LaScBr₄Cl₂ (Pm), uniaxial [001] strain of +0.75% / HSEsol / theoretical band gap E_g: 3.57 eV
MoS₂, sheet / hybrid DFT (HSE06) / E_vac − E_VBM: 6.31 eV
MnNiF₄ (Cmmm), uniaxial [100] strain of -1.6% / DFT-PBEsol / largest local magnetic moment (spin contribution): 4.324 Bohr magnetons / strain energy: 1.808 meV per atom / uniaxial normal stress (compression negative): -2.568 GPa
SbNbC₂, sheet, in-plane uniaxial ε = +2.4%, ⊥ shortest lattice translation / HSE06@PBE / theoretical band gap E_g: 1.32 eV
TiSiC2 (P3m1) / DFT (LDA) (remark: doubtful) / harmonic average of the effective mass of holes over crystal directions: 1.875 m0
GeSiCSn (R3m), -3% biaxial strain parallel to (0001), zero out-of-plane strain / PET-OMat-S (machine-learned potential) / strain energy: 24.78 meV per atom / mean in-plane stress (negative in compression): -7.396 GPa
Cs₂Se₃ (Cmc2₁) / PBE0@PBE / theoretical minimum direct energy gap: 2.223 eV
NbP (I41md) / DFT (LDA) / compression modulus: 210 GPa [observed: bulk modulus = 207 GPa (synchrotron XRD in a diamond anvil cell)]
cubic SrZrO₃ / WC / theoretical minimum direct energy gap: 3.539 eV
AlIn₃SbP₃ (R3m) / MACE-MPA-0 (machine-learned potential) / single-crystal elastic constant C44: 23.50 GPa
MoIrCoNi (Pmmm) / DFT-PBEsol / electronic density of states near the Fermi level (within about 0.2 eV): 1.090 states/eV per atom / mean magnitude of the group velocity on the Fermi surface: 2.377 10⁵ m/s
SnGe (P6₃/mmc) / DFT (r2SCAN) / electronic density of states near the Fermi level (within about 0.2 eV): 0.468 states/eV per atom
Ba₄Hf₂ZrTiO₁₂ (I4mm), uniaxial [100] strain of -1.5% / revPBE / theoretical minimum direct energy gap: 2.804 eV
ZrCr₄N₅ (I4/mmm) / DFT (LDA) / crystal density: 6.824 g/cm³ / ⟨d_NN⟩: 1.956 Å / lattice parameter a: 2.965 Å / lattice parameter c: 20.43 Å / average distance from the Cr site to its 6 nearest neighbors: 2.067 Å
HfZr₂N₃ (I4/mmm), +2% biaxial strain parallel to (100), zero out-of-plane strain / DFT-PBEsol / electronic density of states near the Fermi level (within about 0.2 eV): 0.318 states/eV per atom / strain energy: 17.71 meV per atom / mean in-plane stress (negative in compression): 11.83 GPa
SnGeSeTe (R3m) / DFT (LDA) / volume per atom: 26.0 A^3/atom
Co₂Ni₃Si₁₀ (C2/m) / DFT-PBE / electronic density of states near the Fermi level (within about 0.4 eV): 0.184 states/eV per atom
Sr₂ScNbO₆ (Amm2), (010) in-plane biaxial strain of -1.5% / DFT-PBEsol (remark: doubtful) / harmonic average of the effective mass of holes over crystal directions: 0.793 m0
CrFeB₈ (P2/m), +2.4% biaxial strain parallel to (001), zero out-of-plane strain / DFT-PBEsol / ⟨d_NN⟩: 1.782 Å / minimum first-shell coordination distance d_min of B: 1.709 Å / maximum distance from B to its first-shell neighbors: 2.280 Å
HfTiN (Pmn2₁) / DFT (r2SCAN) (remark: doubtful: it includes the strain energy of another functional's geometry) / enthalpy of formation: -1.41 eV per atom
KScTi₂O₆ (P4/mmm) / DFT-PBE (remark: without LO-TO splitting) / highest Γ-point phonon frequency: 808 1/cm
KNaGeF6 (F-43m) / GW (G0W0@PBE) / theoretical minimum direct energy gap: 10.36 eV
Mg₂CdZn₂O₅ (R3m) / MACE-MPA-0 (machine-learned potential) / volume per atom: 13.1 A^3/atom
W2Se3S, sheet, +1% biaxial strain in its plane / r2SCAN+rVV10 (remark: doubtful) / CBM depth below vacuum: 4.05 eV
rutile ZnF2 (P42/mnm), +2.25% shear strain between [001] and [100] / DFT (r2SCAN) / total (electronic + ionic) dielectric constant: 7.5
Co3Ni3Cd2C2 (P4mm), +1.5% biaxial strain in the (110) plane / DFT (LDA) (remark: doubtful) / volume per atom: 10.8 A^3/atom
Pt6GeSi2 (P31m), at 8 GPa / DFT-PBEsol / lattice parameter a: 6.557 Å / lattice parameter c: 3.438 Å / crystal density: 16.85 g/cm³ / ⟨d_NN⟩: 2.423 Å / minimum first-shell coordination distance d_min of Pt: 2.350 Å / maximum distance from Pt to its first-shell neighbors: 2.844 Å
GeSi3 (P2/m), -2.4% biaxial strain in the (100) plane / DFT-PBEsol / minimum optical phonon frequency ω_min at the Γ point (imaginary modes negative): 73.51 1/cm
TiVO₄ (I4̄m2) / PET-OMat-S (machine-learned potential) / minimum optical phonon frequency ω_min at the Γ point (imaginary modes negative): 88.59 1/cm
Ga₃Al₂P₅ (R3m) / DFT-PBE (remark: without LO-TO splitting) / highest Γ-point phonon frequency: 453 1/cm
ZrSi₄Ge₅ (R3m) / DFT (LDA) / enthalpy of formation: 0.14 eV per atom
Ag₂PdAl (P3m1), at 2.5 GPa / LDA (VWN) (remark: doubtful) / mean magnitude of the group velocity on the Fermi surface: 8.700 10⁵ m/s